- MgInH$_{5}$ (space group No. 71): GGA-PBEsol lowest ω$_{opt}$(Γ) (< 0 if imaginary) -218.3 cm-1
- V$_{5}$Pd (space group No. 12), (001) biaxial strain, ε = -2.25%: HSE06 hybrid DFT volume 12.9 A^3/atom
- Ti$_{3}$Nb$_{3}$Ge$_{4}$ (space group No. 38): LAK calculated E$_{g}$ 0.00 eV
- tetragonal CHN (space group No. 107), 2 GPa: HSE06+D3 relative volume change -17.71 %
- Ga$_{5}$As$_{2}$Bi$_{3}$ (space group No. 119): r2SCAN-L D(E) averaged from about 0.2 eV below to about 0.2 eV above E$_{F}$ 0.053 states/eV per atom
- Ta$_{5}$WFe$_{4}$ (space group No. 123), 3 GPa: r2SCAN meta-GGA volume 14.7 A^3/atom
- ThCuNO (space group No. 129): r2SCAN meta-GGA calculated minimum direct energy gap 0.824 eV
- NbHf$_{2}$Te$_{3}$SSe$_{2}$ (space group No. 8): rVV10 bulk modulus 33 GPa
- ScTlSe$_{2}$O$_{8}$ (space group No. 164): DD-RSH-CAM calculated minimum direct energy gap 8.031 eV
- V2SiN2S2 (space group P-6m2): PET-MAD-S 1.6 (machine-learned potential) (remark: without LO-TO splitting) highest optical phonon frequency at Γ 974 cm-1
- MnWB (space group No. 127), same cell size and shape as MoWB: HSE06 hybrid DFT (remark: doubtful) polycrystalline shear modulus in the Voigt-Reuss-Hill approximation 142.3 GPa, E$_{Hill}$ 334.0 GPa, elastic constant C$_{11}$ 437.7 GPa, elastic constant C$_{12}$ 69.06 GPa, elastic constant C$_{13}$ 53.64 GPa, elastic constant C$_{33}$ 324.3 GPa
- Sc$_{3}$Zn$_{4}$Si$_{4}$ (space group No. 71), -3.6% [010] uniaxial strain: r2SCAN meta-GGA D(E) averaged from about 0.4 eV below to about 0.4 eV above E$_{F}$ 0.405 states/eV per atom, strain energy per atom 9.005 meV/atom, axial stress under uniaxial loading (tensile positive) -4.817 GPa
- Zr$_{2}$B$_{3}$ (space group No. 63): GGA-PBEsol bulk modulus 215 GPa
- Zr2PdAu3Al2 (space group P3m1): HSEsol calculated E$_{g}$ 0.00 eV
- ferruccite (NaBF$_{4}$) (space group No. 63), -1.2% [001] uniaxial strain: GGA-PBEsol volume 11.9 A^3/atom [measured: unstrained NaBF4 (Cmcm): volume 12.11 Å³/atom (diffraction)]
- Na$_{3}$ClBr$_{2}$ (space group No. 164): DFT-LDA bulk modulus 28 GPa
- TaCuAl (space group No. 74): r2SCAN+rVV10 volume 14.2 A^3/atom
- ilmenite-type LiNbO3 (space group R-3): PBE0 calculated E$_{g}$ 6.28 eV [measured: LiNbO3 (R3c): optical gap 3.7 eV (single crystal)]
- MgCd2Zn3S6 (space group P3m1), +2% biaxial strain in the (11-20) plane, other dimensions held: HSE06 hybrid DFT electron effective mass 0.20 m_e
- CrIr$_{2}$ (space group No. 8): GGA-PBEsol volume 13.2 A^3/atom
- Sc3Rh4Zn (space group R-3m): PET-OMat-S (machine-learned potential) lowest ω$_{opt}$(Γ) (< 0 if imaginary) 103.5 cm-1
- Cd$_{3}$Mg$_{2}$Se$_{5}$ (space group No. 44): HSE06 hybrid DFT formation energy per atom -1.02 eV per atom
- W$_{7}$Co$_{6}$ (space group No. 166), (10$\bar{1}$0) biaxial strain, ε = +1.2%: r2SCAN meta-GGA calculated E$_{g}$ 0.00 eV
- Ti4SnS10 (space group C2/m), +3.6% biaxial strain in the (001) plane: DFT-LDA (remark: doubtful: the gap is so narrow that the bands may be crossed or inverted) calculated E$_{g}$ 0.14 eV
- La$_{3}$Au$_{2}$Sn$_{4}$ (space group No. 12): HSEsol calculated E$_{g}$ 0.00 eV
- K4Cu2PSb (space group Amm2): PET-OMat-S (machine-learned potential) formation energy per atom -0.34 eV per atom
- PbWS$_{2}$Se$_{2}$ (space group No. 12): rVV10 volume 25.1 A^3/atom
- LaIrNbO6 (space group P-31c): SevenNet-l3i5 (machine-learned potential) formation energy per atom -2.20 eV per atom
- Ti4N5 (space group C2/m): r2SCAN meta-GGA D(E) averaged from about 0.2 eV below to about 0.2 eV above E$_{F}$ 0.227 states/eV per atom
- tetragonal Al6 Co4 Ir1 Ni1 (space group #99): SevenNet-l3i5 (machine-learned potential) bulk modulus 171 GPa
- Hf$_{3}$Sn (space group No. 223): HSE06 hybrid DFT volume 21.8 A^3/atom
- TiRhCoGa (space group No. 119): r2SCAN meta-GGA (remark: doubtful: it includes the strain energy of another functional's geometry) formation energy per atom -0.73 eV per atom